Within DFT (PBEsol), ordered Mg0.25Zn0.75O(010) surface (Cm) (6.5 Å thick layer) is found to have a calculated bandgap energy of 1.79 eV. In the lab, Mg0.25Zn0.75O (alloy, wurtzite, P63mc) shows a band gap of 3.8 eV (film, 300 K, optical absorption).

ordered Mg0.75Zn0.25O(110) surface (P4/mmm) (4.3 Å thick layer) was studied in HSE06 hybrid DFT, where its valence band maximum below the vacuum level equals 5.99 eV.

F at the O position (site 2 of 6) in Ti2ZrPb3O9 (Pmm2) (sublattice concentration 1/18) was studied in r2SCAN meta-GGA, where its calculated widest band gap in the vicinity of the Fermi level equals 2.139 eV and its calculated gap between the highest occupied and lowest unoccupied levels equals 0.000 eV.

ordered Al0.75In0.25P0.5As0.5 (Pm) was studied in DFT (PBE), where its calculated bandgap energy equals 1.55 eV.